Computed values

In experiments on bulk Mo (Im-3m), the band gap is 0 eV (a metal, no gap).
Q: What does LDA give for the (0 0 1) facet of Mo (thickness t = 7.9 Å)?
A: The calculated band gap is 0.00 eV.

Task: estimate the PET-OMAD-S+D3(BJ) (machine-learned potential) result for In₂AlPAs₂ [Cm, monoclinic].
Answer: G_VRH 28.81 GPa, Hill Young's modulus EH 75.57 GPa, isotropic Poisson ratio (VRH) 0.311 and estimated Vickers hardness (empirical correlation) 4.350 GPa